| Crystal | Symmetry | System | observed | Functional | Remark | Result |
|---|---|---|---|---|---|---|
| rhombohedral CuNi2IO6 | R3 | - | - | vdW-DF2 | doubtful: the cells may be in different spin or electronic states, so their differences needn't come from the stated change | net moment 0.2 μB per atom |
| C2H3CuClN | P21/m | - | - | HSE06+D3(BJ) | - | onset of strong absorption (10 per μm) 4.782 eV; reflectance at 589 nm 8.629 %; refractive index at 589 nm 1.832; extinction coefficient at 589 nm 0.000; refractive index at 193 nm 1.588; extinction coefficient at 193 nm 0.677 |
| monoclinic C10H8N6 | P2_1/c | - | - | r²SCAN+D3(BJ) | doubtful | hole mass (harmonic mean over directions) 3.198 m_e |
| orthorhombic MgSiN2 | Pna21 | at 2 GPa | - | DFT-PBEsol | - | volume 11 Å³ per atom |
| delafossite CuInO2 | R-3m | [1-100]–[11-20] shear strain: +3% | - | HISS | doubtful | hole mass (harmonic mean over directions) 2.095 m_e |
| MnFe4Co2Pd | I4/mmm | - | - | DFT-PBEsol | - | volume 12 Å³ per atom |
| tetragonal Y2Co5P2 | P4/mmm | (001) plane strained biaxially by -3% | - | DFT-PBEsol | - | volume 13 Å³ per atom |
| tetragonal Cs4CrSe4 | I-42m | - | - | MACE-MPA-0+D3(BJ) (machine-learned potential) | without LO-TO splitting | top optical phonon 326 cm⁻¹ |
| Au15AgSn4 | P4/mmm | - | - | DFT (LDA) | - | density of states within about 0.4 eV of the Fermi level 0.340 states/eV per atom |
| tetragonal Zr3MoCN3 | P4/mmm | - | - | DFT-PBEsol | - | energy of formation -1.3 eV per atom |
| triclinic C5H9Br4Hg2NO2 | P1 | in the C5H9Cl4Hg2NO2 lattice | - | r²SCAN+D3(BJ) | - | mean electron mass 0.83 electron masses |
| orthorhombic Sr2CaMgCl8 | Cmmm | +2% biaxial strain parallel to (100), zero out-of-plane strain | - | MACE-MPA-0 (machine-learned potential) | - | energy relative to the unstrained cell 5.077 meV/atom; mean in-plane stress, positive in tension 1.283 GPa |
| rhombohedral Hf2MnCo3 | R-3m | - | - | PET-OMat-S (machine-learned potential) | - | volume 14 Å³ per atom |
| monoclinic Al2B4As3PSb2 | Cm | - | - | r²SCANh+SOC | - | theoretical band gap 1.0 eV |
| hexagonal Fe2Zn3Ge | P6_3/mmc | - | - | SevenNet-l3i5 (machine-learned potential) | without LO-TO splitting | top optical phonon 356 cm⁻¹ |
| tetragonal TiAg | P4/mmm | - | volume = 17.17 Å³/atom (diffraction) | rev-vdW-DF2 | - | volume 17 Å³ per atom |
| Cs2BaCd2Te4 | C2/m | - | - | TASK | doubtful | hole mass (harmonic mean over directions) 0.913 m_e |
| Nb3TiGe2Sn2 | P3m1 | - | - | HISS | - | volume 19 Å³ per atom |
| MgCo2 | Fd-3m | - | - | EAM (force field) | - | shear modulus (Hill average) 50.28 GPa; Young's modulus (Hill average) 133.6 GPa; elastic constant C11 193.2 GPa; elastic constant C12 98.73 GPa; elastic constant C44 52.40 GPa; Poisson's ratio (Hill average) 0.329 |
| orthorhombic Nb2MoO8 | Cmm2 | - | - | DFT-HSE06 | - | mean electron mass 1.41 electron masses |
| Pt2Ti3Al5 | P4/mmm | - | - | DFT-r2SCAN | - | density of states within about 0.2 eV of the Fermi level 0.413 states/eV per atom |
| tetragonal Co5CuAl4 | P4/mmm | - | - | r²SCAN+rVV10 | - | density of states within about 0.2 eV of the Fermi level 0.586 states/eV per atom; spin polarisation near the Fermi level -54.67 %; largest spin moment on one atom 1.111 μB |
| orthorhombic Sr2Co3Ag4 | Fmmm | - | - | HSE12 | not the ground state | net moment 0.5 μB per atom |
| tetragonal AgCu | P4/mmm | +2% strain applied along the [100] axis | - | DFT-HSE06 | - | theoretical band gap 0.0 eV |
| rhombohedral Sr3Al2O6 | R-3c | - | Sr3Al2O6 (Pa-3): band gap = 6.3 eV | DFT-r2SCAN | - | theoretical smallest direct gap 3.294 eV |
| tetragonal Cr7Sn | I4/mmm | - | - | DFT-r2SCAN | doubtful | volume 15 Å³ per atom |
| orthorhombic MgSnPSb | I2_12_12_1 | - | - | DFT-r2SCAN | - | hole mass (harmonic mean over directions) 0.229 m_e |
| monoclinic MnRuBr6 | C2/m | - | - | mBEEF | doubtful: it includes the strain energy of another functional's geometry | energy of formation -0.7 eV per atom |
| Sc2SSe2 | Immm | - | - | DFT-HSE06 | - | theoretical band gap 1.2 eV |
| pyrochlore Bi2Sn2O7 | Fd-3m | - | - | DFT-r2SCAN | - | median energy of the optical transitions 6.561 eV |
| tetragonal Ag3InGa2Se6 | I-4 | - | - | DFT-PBEsol | doubtful: the gap is so narrow that the bands may be crossed or inverted | theoretical band gap 0.1 eV |
| tetragonal PdAuGa2 | P4/mmm | - | - | DFT-r2SCAN | - | density of states within about 0.2 eV of the Fermi level 0.262 states/eV per atom |